DFT results

| compound | symmetry | system | theory | remark | result | measured |
|---|---|---|---|---|---|---|
| enargite-type Cu₃SbS₄ | - | - | r2SCAN+rVV10 | - | average volume per atom 19.1 Å^3/atom | Cu3SbS4 (I-42m): volume = 19.49 Å³/atom (diffraction) |
| trigonal Co2 Li1 Rh4 Sn3 Ti2 | P3̄m1 | double counting: fixed, bands: pbesol, kelvin: 600 | PBEsol+DMFT at 600 K with a fixed double counting, paramagnetic | - | DMFT spectral gap in the paramagnetic state 0.0 eV; mass enhancement m*/m from DFT+DMFT 2.04; Sommerfeld coefficient γ per formula unit from DMFT 88.5 mJ/(mol K²); max. long-lived local moment mz (DMFT, PM phase) 0.71 μ_B; largest single-axis instantaneous local moment from dynamical mean-field theory 1.56 μ_B | - |
| orthorhombic Mg3 O2 S1 | Pmmn | - | r2SCAN+rVV10 | - | average volume per atom 12.2 Å^3/atom | - |
| tetragonal Au2 Nb1 V5 | P4̄m2 | (102) facet | r2SCAN | - | surface formation energy 2.27 J m-2 | - |
| rocksalt-derived Mg₂NbN₃ | C2/m | (101̄) facet | r2SCAN | - | surface formation energy 1.16 J m-2 | - |
| monoclinic Ir1 O7 Ru2 | P2₁/c | - | r2SCAN+rVV10 | - | average volume per atom 10.9 Å^3/atom | - |
| rhombohedral Ca3 Fe2 O18 Se6 | R3̄c | - | r2SCAN+U | - | bulk modulus B 57 GPa | - |
| tetragonal F6 Fe1 Mo1 | P4₁22 | - | r2SCAN+U | - | magnetic moment per atom 0.25 μB/atom | - |
| trigonal C1 Ru7 | P3m1 | - | r2SCAN | - | average volume per atom 12.5 Å^3/atom | - |
| tetragonal Ag1 As3 | I4̄2d | - | r2SCAN+rVV10 | - | mass density 5.72 g/cm^3; decomposition energy ΔEd (compound minus competing phases) 187 meV per atom; cohesion energy 2.90 eV per atom; DOS at the Fermi level 0.03 per eV per atom | - |
| Ba5Mn2Cu2Al2As6Te2 | I-4m2 | - | HSE06 | - | calculated direct gap Eg^dir 0.60 eV | - |
| monoclinic Cl4 Mg1 Sc1 | P2/m | - | r2SCAN linear response | - | linear-response Curie–Weiss temperature ΘCW 995 K | - |
| trigonal ZnAl₂Se₄ (zinc aluminum selenide) | P3̄m1 | - | r2SCAN | - | magnetic moment per atom 0.00 μB/atom | - |
| monoclinic Co1 Ga4 Pd7 | Pm | - | r2SCAN | - | shear modulus 53 GPa; E-modulus 143 GPa | - |
| monoclinic As1 Ge1 V2 | P2₁/m | double counting: fixed, bands: pbesol, kelvin: 600 | PBEsol+DMFT at 600 K with a fixed double counting, paramagnetic | - | DMFT spectral gap in the paramagnetic state 0.0 eV; mass enhancement m*/m from DFT+DMFT 1.86; Sommerfeld coefficient γ per formula unit from DMFT 19.7 mJ/(mol K²); max. long-lived local moment mz (DMFT, PM phase) 0.92 μ_B; largest single-axis instantaneous local moment from dynamical mean-field theory 2.12 μ_B | - |
| NiAl3SiN5 | Pbam | - | r2SCAN | - | E_form -1.14 eV per atom | - |
| rhombohedral Bi2 Ge2 S5 | R3̄m | - | r2SCAN+rVV10 | - | average volume per atom 25.2 Å^3/atom | - |
| alarsite (aluminum arsenate) | - | - | r2SCAN | - | average volume per atom 13.7 Å^3/atom | volume = 13.68 Å³/atom (diffraction) |
| trigonal Ru3 Si2 V1 | P3̄m1 | - | r2SCAN | - | shear modulus 134 GPa; E-modulus 345 GPa | - |
| Nb15Al3Sn2 | P-4m2 | - | r2SCAN | - | magnetic moment per atom 0.00 μB/atom | - |
| monoclinic Mg1 O5 V4 | C2/m | - | r2SCAN+U | - | bulk modulus B 178 GPa | - |
| trigonal Cu1 S2 Y1 | P3m1 | - | r2SCANh | - | calculated energy band gap 2.28 eV | - |
| tetragonal Ag1 In1 Se4 Zn2 | I4̄2m | light: sun, lifetime: 1, gap: HSE06, bands: hse06 | AMSET (on HSE06's bands) | - | electron drift mobility in the PV cell 544.0 cm²/Vs; hole mobility in the cell 47.0 cm²/Vs | - |
| trigonal Ag1 Cu3 O2 P1 | P3m1 | - | r2SCAN+rVV10 | - | E_form -0.65 eV per atom | - |
| orthorhombic Al1 Sb3 Zn3 | Pmn2₁ | - | r2SCAN+rVV10 | - | E_form -0.04 eV per atom | - |
| RhTl3H6 | R-3m | no spin | r2SCAN | - | average volume per atom 14.4 Å^3/atom | - |
| rhombohedral Br64 Cd33 | R3̄ | - | r2SCAN+rVV10 | - | average volume per atom 26.9 Å^3/atom | - |
| triclinic F6 Ti1 W1 | P1̄ | - | r2SCAN | the magnetic order is undecided | magnetic moment per atom 0.50 μB/atom | - |
| orthorhombic Ge1 Li1 S4 Sc1 | Cmcm | - | r2SCAN+rVV10 | - | average volume per atom 20.5 Å^3/atom | - |
| rhombohedral Ba2 Ir1 Mg1 O6 | R3̄m | - | HSE06 | - | calculated direct gap Eg^dir 1.92 eV | - |
| tetragonal Cu1 Ni1 Si2 | P4₂/nmc | - | r2SCAN | - | mass density 5.90 g/cm^3; decomposition energy ΔEd (compound minus competing phases) 14 meV per atom; cohesion energy 4.74 eV per atom; DOS at the Fermi level 0.21 per eV per atom | - |
| monoclinic Fe6 Zn1 | C2/m | - | r2SCAN | - | average volume per atom 12.0 Å^3/atom | - |